r2SCAN predicts that La2ReO5 (space group I4/m) has a crystallographic density D_x of 7.49 g/cm³, an energy above the convex hull of competing phases of -48 meV atom⁻¹ and a cohesive energy E_c of 6.77 eV per atom. r²SCAN+rVV10 gives the (01-18) surface of CdSn2As2 (space group R-3m) an E_surf of 0.6 J/m^2. r²SCAN+rVV10 predicts that γ′-Ni3Al (space group Pm-3m, no. 221) has a crystallographic density D_x of 7.76 g/cm³, an energy above the convex hull of competing phases of -34 meV atom⁻¹, a cohesive energy E_c of 5.04 eV per atom and an electronic density of states at the Fermi level N(E_F) of 0.50 per eV per atom. In experiments on it, the density is 7.5 g/cm³ and the cohesive energy is 4.62 eV per atom (L1_2). HSE06+D3 predicts that alpha-BiTaO4 has a theoretical bandgap of 4.5 eV. Measurements on BiTaO4 (P-1) find a band gap of 3.06 eV (powder, UV-vis diffuse reflectance). HSE06 predicts that In4Sb3P (space group Pmm2) has a theoretical bandgap of 0.3 eV. rev-vdW-DF2 predicts that SiAs2Se4 (space group Cm, no. 8) has a net magnetization of 0.0 μB per atom. r2SCAN gives MnPd3Cu4(114) (space group Immm, no. 71) a WF of 4.7 eV. r²SCAN+rVV10 gives neutral V(Mg) in ordered Mg0.5Hg0.5Te (space group R3m, no. 160) (at the Mg-rich extreme) a formation energy of 3.6 eV. r²SCAN+rVV10 predicts that Zn2InPN4 (space group Pc) has a net magnetization of 0.0 μB per atom. r2SCAN gives Cu2AlBO4(123) (space group I-4, no. 82) (remark: may be polar) an E_surf of 1.0 J/m^2. r²SCAN+rVV10 predicts that CeNi (space group Cmcm) has a crystallographic density D_x of 8.28 g/cm³, a cohesive energy E_c of 4.86 eV per atom and an electronic density of states at the Fermi level N(E_F) of 1.746 per eV per atom. HSE06 gives MgHg8Cd7O16 (space group C2/m, no. 12) a net magnetization of 0.0 μB per atom. r2SCAN gives Tl2GeSe3 (space group P-1, no. 2) a bulk elastic modulus of 16 GPa. r²SCAN+rVV10 gives NaCaMgAlSi4O12 (space group C2) a heat of formation of -3.1 eV per atom. HSE06 predicts that MgIn2GeN4 (space group Pc, no. 7) has a theoretical direct gap E_g^dir of 2.16 eV. r2SCAN predicts that LiRhSn4 (space group I4/mcm) has a net magnetization of 0.0 μB per atom. r2SCAN gives neutral V(O) in ordered Sr0.25Ca0.75O (space group Cmmm, no. 65) a ΔM_tot per vacancy of 0.00 Bohr magnetons. r2SCAN gives MgNbPt2 (space group P4/mmm) a shear modulus μ of 97 GPa and a Young's modulus E of 245 GPa. r2SCAN predicts that HfTaC2(10-14) (space group R-3m, no. 166) has a WF of 3.5 eV. LDA predicts that tsumoite (BiTe) has an average volume per atom of 33 Å^3/atom. When BiTe (P-3m1) is measured, the volume is 33.94 Å³/atom (diffraction). r²SCANh predicts that CrSn7O16 (space group C2, no. 5) has an average volume per atom of 11 Å^3/atom. HSE06 predicts that CuC6O4N6H4 (space group C2/m) has a theoretical direct gap E_g^dir of 3.71 eV. r2SCAN predicts that Ti4CuGa5 (space group P4/m, no. 83) has a Wulff shape elongation of 1.21, an ECS flatness of 1, a Wulff-shape surface energy Σγ_hkl A_hkl/ΣA_hkl of 1.62 J/m^2, a 5 nm particle formation energy of -0.254 eV per atom and a Wulff shape sphericity Ψ of 0.92. r2SCAN predicts that LiCaAs (space group Pnma, no. 62) has a net magnetization of 0.0 μB per atom.